DFT results

BaPb₃ (space group #221) by r²SCAN → atomic volume 33.3 Å³/atom
Hf₂NbTaTe₈ (space group #12) by MS2 (remark: doubtful: it includes the strain energy of another functional's geometry) → formation energy -0.59 eV per atom
rutile-type O₂Ru, (0 0 1) face, thickness t = 7.7 Å by PBEsol → vacuum work function 4.37 eV [experiment: O2Ru (P42/mnm): work function = 5 eV (approximate, electrode)]
AuPt (space group #123), (1 0 1) face, thickness t = 6.4 Å by PET-OMat-S (machine-learned potential) → E_surf 1.29 J/m^2
O₅Ta₂ (space group #65) by PBEsol (remark: doubtful: it includes the strain energy of another functional's geometry) → formation energy -2.98 eV per atom [experiment: O5Ta2 (β, orthorhombic): formation enthalpy = -2047.3 kJ/mol]
NiPtZn₂ (space group #47), (1 1 0) face, thickness t = 4.3 Å by PBEsol → average nearest-neighbour interatomic distance 2.482 Å, slab thickness d between the centres of the outermost atoms 2.520 Å, closest atom–atom distance 2.438 Å
Al₃Ir (space group #12), (0 1 0) face, thickness t = 5.8 Å by PBEsol → vacuum work function 4.34 eV
Al (space group #225) by PBE → atomic volume 16.5 Å³/atom [experiment: volume = 16.60 Å³/atom (diffraction)]